| Formula | Space group | expt. | Theory | Magnetic moment per atom [μB per atom] |
|---|---|---|---|---|
| Hf4FeNi | I422, #97 | - | r2SCAN | 0.0 |
| Nb2WMn | P4/mmm, #123 | - | r2SCAN | 0.0 |
| SrNpZrO6 | P-31c | - | r2SCAN | 0.1 |
| Cs2IrCl6 | Fm-3m | - | r²SCAN+rVV10 | 0.1 |
| NaTl2CeI6 | R3, #146 | - | r²SCAN+U | 0.1 |
| MnCo3B4 | Pm, #6 | Co0.75Mn0.25B (alloy, Pnma): saturation moment per atom 0.2646 μB (VSM) | r2SCAN | 0.3 |
| Hf3CrCo8 | R3m, #160 | - | r2SCAN | 1.1 |
| K2ThNpTe4 | P2/m, #10 | - | r²SCAN+rVV10 | 0.0 |